Task: estimate the HSE06+D3 result for Hf2Zr2Se7Te (Pm) (+0.75% uniaxial strain along [100]).
Answer: mean atomic volume 26.6 A^3/atom

Q: What does r2SCAN give for AgCd2GaS4 (Pmn21)?
A: The mean atomic volume is 23.5 A^3/atom.
Experimentally, AgCd2GaS4 (Pmn21) has a volume of 23.30 Å³/atom (293 K, diffraction).

Q: What does HSE06 give for the hafnium aluminum fluoride HfAl$_2$F$_8$ (C2/m) (+1% isotropic strain within the (010) plane)?
A: The mean atomic volume is 13.8 A^3/atom.

Q: What does PET-OMat-S (machine-learned potential) give for ordered SrMg$_{0.5}$Cd$_{1.5}$ (Cm)?
A: The mean atomic volume is 30.4 A^3/atom.

Q: What does HSE06 give for Ca$_3$Sc$_3$Sn$_2$TaO$_{14}$ (P321)?
A: The mean atomic volume is 14.1 A^3/atom.

Q: What does CHGNet 0.3.0 (machine-learned potential) give for Ag$_2$YGaGeO$_6$ (C2) (P = 6 GPa)?
A: The mean atomic volume is 13.2 A^3/atom.

Task: estimate the HISS result for Cr$_4$Cd$_2$CAs (P$\bar{3}$m1) (remark: not the ground state; doubtful).
Answer: mean atomic volume 13.3 A^3/atom

Q: What does GFN1-xTB (tight binding) give for ZnPb3Se2Te2 (Cmmm)?
A: The mean atomic volume is 27.1 A^3/atom.

Task: estimate the HSE03+SOC result for the lanthanum nickel germanide La$_3$Ni$_2$Ge$_2$ (Immm).
Answer: mean atomic volume 23.7 A^3/atom

Task: estimate the CHGNet 0.3.0 (machine-learned potential) result for intermetallic Ta$_8$Nb$_3$ (C2/m) (P = 1.5 GPa).
Answer: mean atomic volume 18.3 A^3/atom

Q: What does PBEsol give for In$_2$BSbAs$_2$ (Imm2) (+0.5% strain applied along the [100] axis)?
A: The mean atomic volume is 24.6 A^3/atom.

Q: What does r2SCAN give for InGa$_3$N$_2$As$_2$ (Cm) (P = 3 GPa)?
A: The mean atomic volume is 17.2 A^3/atom.

Task: estimate the HSE06 result for titanite-type CaGe2O5 (C2/c).
Answer: mean atomic volume 11.4 A^3/atom
As measured, CaGe2O5 (P1) has a volume of 11.28 Å³/atom (diffraction).

Task: estimate the HSE06 result for CoPSe (P2$_1$/c).
Answer: mean atomic volume 14.7 A^3/atom

Task: estimate the PBEsol result for Co2PtCu2Al3 (Pmm2).
Answer: mean atomic volume 12.2 A^3/atom

Task: estimate the r2SCAN result for intermetallic Au$_4$Ga$_3$Bi$_3$ (P3m1) (-1% isotropic strain within the (0001) plane).
Answer: mean atomic volume 23.3 A^3/atom

Task: estimate the BEEF-vdW result for intermetallic Cr$_3$Ir (Pm$\bar{3}$m).
Answer: mean atomic volume 12.6 A^3/atom
Measurements on Cr3Ir (Pm-3n) find a volume of 12.71 Å³/atom (diffraction).

Q: What does PET-MAD-S 1.6+D3(BJ) (machine-learned potential) give for the tungsten aluminum oxide WAlO$_4$ (C2/m) (+2% isotropic strain within the (100) plane)?
A: The mean atomic volume is 10.0 A^3/atom.
Measurements on unstrained WAlO4 (C2/m) find a volume of 9.78 Å³/atom (diffraction).

Task: estimate the PBEsol result for intermetallic AgAuNiSn (P3m1) (P = 5 GPa).
Answer: mean atomic volume 16.3 A^3/atom

Task: estimate the r2SCAN result for the cesium strontium hydride CsSrH$_3$ (Pm$\bar{3}$m) (+1% strain applied along the [001] axis).
Answer: mean atomic volume 23.1 A^3/atom

Q: What does HSE06 give for the titanium sulfide Ti$_2$S (P6$_3$/mmc)?
A: The mean atomic volume is 15.7 A^3/atom.
Experiment gives Ti2S (Pnnm) a volume of 14.72 Å³/atom (diffraction).

Q: What does SevenNet-l3i5 (machine-learned potential) give for BaNiPdP4 (I-4m2)?
A: The mean atomic volume is 18.8 A^3/atom.

Q: What does PET-OMat-S (machine-learned potential) give for TiCr2AlC2 (P63/mmc)?
A: The mean atomic volume is 11.0 A^3/atom.

Task: estimate the r2SCAN result for the lithium scandium telluride LiScTe$_2$ (Pmma).
Answer: mean atomic volume 26.2 A^3/atom

Q: What does LDA give for SrIn2As2 (R-3m)?
A: The mean atomic volume is 27.3 A^3/atom.

Task: estimate the MACE-MPA-0 (machine-learned potential) result for LaNiNb$_2$O$_7$I (P4/mmm).
Answer: mean atomic volume 15.8 A^3/atom

Q: What does HSE06 give for intermetallic NiCuAl$_2$ (P4/mmm) (-1% isotropic strain within the (001) plane)?
A: The mean atomic volume is 12.3 A^3/atom.

Q: What does HSE06 give for Ir2Rh4Al3Sn3 (Pmmm)?
A: The mean atomic volume is 15.0 A^3/atom.

Task: estimate the BLYP result for NbRuCu4 (F-43m).
Answer: mean atomic volume 13.7 A^3/atom

Q: What does BLYP give for the lithium hafnium chloride LiHf$_2$Cl$_6$ (P$\bar{3}$1m) (P = 1.5 GPa)?
A: The mean atomic volume is 22.2 A^3/atom.

Task: estimate the PBEsol result for Ca2MgAg4Al3 (P-4m2).
Answer: mean atomic volume 20.9 A^3/atom

Q: What does PET-OMat-S+D3(BJ) (machine-learned potential) give for zinc-blende GaN (+1.6% strain applied along the [110] axis)?
A: The mean atomic volume is 11.6 A^3/atom.
Experimentally, unstrained GaN (P63mc) has a volume of 11.52 Å³/atom (diffraction).